NOBrF4 (I4cm, tetragonal), at 1 GPa
functional: AK13
remark: doubtful
harmonic average of the effective mass of holes over crystal directions: 7.326 m_0

C10H8N2S (P-1, triclinic)
functional: TM
harmonic average of the effective mass of holes over crystal directions: 3.371 m_0

CsKIn2F6 (R3, rhombohedral), +1.6% (10-10) biaxial strain
functional: LDA
remark: doubtful
harmonic average of the effective mass of holes over crystal directions: 1.676 m_0

3R-WS2, +4.5% shear deformation between [1-100] and [11-20]
functional: r2SCAN
harmonic average of the effective mass of holes over crystal directions: 0.707 m_0
expt.: WS2 (single layer, P63/mmc): hole mass 0.4 m_e (monolayer, film, 110 K, ARPES)